Simulation summary

Task: estimate the DFT-r2SCAN result for Zr3Hf4SbO16 (P1, No. 1).
Answer: computed band gap 2.68 eV

Q: What does a hybrid's calculation of manganese's light (HSE06 ΔSCF on r2SCAN+U's structure, scaled to measurement) give for Ca3Sr2F10 (R-3m, No. 166) (ion: Mn2+)?
A: The energy of Mn²⁺'s emission is 2.46 eV.

Task: estimate the DFT-r2SCAN result for PbPoO3 (P21/c).
Answer: computed band gap 2.29 eV

Task: estimate the DFT-r2SCAN result for the (10-10) surface of LuCuZn2O4 (P-3m1).
Answer: ionization energy 4.59 eV